{"formula": "CaZn₂P₂", "sg": "No. 164", "xc": "r²SCAN", "lattice parameter a [angstrom]": 4.013, "c-axis length [angstrom]": 6.814, "density ρ [g/cm3]": 4.068, "mean distance to the closest neighbouring atom [angstrom]": 2.523, "d_min(Zn–first shell) [angstrom]": 2.421, "d_max from Zn to its first coordination shell [angstrom]": 2.519, "lab value": "a = 4.038, c = 6.836 Å (diffraction)"}
{"formula": "CrRh₂", "sg": "No. 194", "case": "-1% (112̄0) biaxial strain", "xc": "r²SCAN", "volume per atom [Å^3/atom]": 12.8}